Calculated properties

DFT-r2SCAN run on ScCd3 in P63/mmc, (0001) surface, 4.8 Å film finished: DOS near EF (about ±0.2 eV) = 1.107 states/eV per atom
DFT-PBE run on TiSi in Cmmm finished: DOS near EF (about ±0.2 eV) = 0.549 states/eV per atom
DFT-PBEsol run on (112̄0) rhombohedral ordered Ga₀.₄Al₀.₆As₀.₆Sb₀.₄ surface in #160, 6.2 Å thick finished: surface energy = 0.66 J m⁻²
PBE+D3(BJ)+U run on tetragonal SnCuO₂ (tin copper oxide) in #99, sheet, 2 ML (remark: doubtful) finished: energy of cleavage = 0.39 J m⁻²
r2SCAN+rVV10 run on CaCdI4 in P2/m, sheet, 3 layers finished: E_vac − E_CBM = 4.02 eV
DFT-r2SCAN run on tetragonal Ba₂IrO₄ (barium iridium oxide) in #139, neutral native Ba interstitial (Baᵢ), supercell of 35 atoms finished: largest atomic shift in the host crystal = 0.626 angstrom
DFT-PBEsol run on rhombohedral PbCdTe₂ (lead cadmium telluride) in #166, (101̄0) facet, 5.2 Å thick finished: E_vac − E_CBM = 4.00 eV
r2SCAN+D3(BJ) run on β-indium monoselenide in #194, S dopant on a Se site (SSe), 1/16 substitution finished: lattice parameter a = 4.013 angstrom, unit-cell edge length c = 16.92 angstrom, mean dopant–neighbour distance over the 3 closest atoms = 2.543 angstrom, volume change per atom = -0.645 %
DFT-PBEsol run on (110) cubic GeNiSi surface in #216, 3.9 Å thick finished: vacuum work function = 4.56 eV
DFT-HSE06 run on diamond (carbon) finished: calculated VBM–CBM gap = 5.28 eV [measured: band gap 5.5 eV (diamond)]
DFT-PBEsol run on Sc3Y2InAl3N9 in P31m finished: formation energy from the elements = -1.44 eV per atom
DFT-PBE run on cubic MoCoSi (molybdenum cobalt silicide) in #216 finished: maximum site-projected spin moment = 0.446 μB
DFT-r2SCAN run on cubic CsKS (cesium potassium sulfide) in #216, (110) facet, 10.9 Å thick finished: ionization potential = 3.24 eV
r2SCAN+D3(BJ) run on trigonal Hf₃Se₅S in #157, sheet, 1L finished: E_vac − E_CBM = 4.93 eV
DFT (LDA) run on chalcopyrite copper indium sulfide in #122 finished: calculated VBM–CBM gap = 0.00 eV [measured: band gap 1.53 eV (bulk)]
HSE06@PBE run on NaAgCl2 in P4/mmm finished: calculated Eg^dir = 4.797 eV
RPBE run on cubic GeC₇ in #215, neutral Li at an interstitial site (Liᵢ), 32-atom simulation cell, Ge-rich chemical potentials (remark: doubtful: it includes the strain energy of another functional's geometry) finished: E_form = 6.53 eV
WC run on (0001) bismuth-I surface, 15.5 Å thick (remark: doubtful: it includes the strain energy of another functional's geometry) finished: surface energy = 0.30 J m⁻² [measured: Bi (phase not stated): mean surface energy 0.521 J/m² (512 K, in vacuum or argon)]
DFT-HSE06 run on BiSb3Se2Te4 in Cm, sheet, 3 layers finished: calculated VBM–CBM gap = 0.49 eV
DFT (LDA) run on MgPb in Pmma, (100) surface, 13.3 Å film (remark: doubtful: the k-mesh, or the interpolation on it, may be too coarse) finished: DOS near EF (about ±0.2 eV) = 0.401 states/eV per atom
DFT-PBE run on cubic ordered Mo₀.₈₇₅W₀.₁₂₅ in #229, neutral Mo antisite on the W site (MoW), 32-atom simulation cell, Mo-rich chemical potentials (remark: doubtful: it includes the strain energy of another functional's geometry) finished: E_form = 0.09 eV
DFT-PBEsol run on monoclinic Hf₅ZrCN₅ in #8 finished: formation energy from the elements = -1.85 eV per atom
revPBE run on TaWSe2Te2 in P3m1, neutral Ta interstitial, 24-atom cell (remark: doubtful: the cells may differ in a second way, such as a distortion that only some of them made, so their differences needn't come from the stated change) finished: DOS near EF (about ±0.4 eV) = 0.445 states/eV per atom
DFT-PBEsol run on ScTaGa2As2 in F222, (110) surface, 8.8 Å film finished: DOS near EF (about ±0.2 eV) = 0.306 states/eV per atom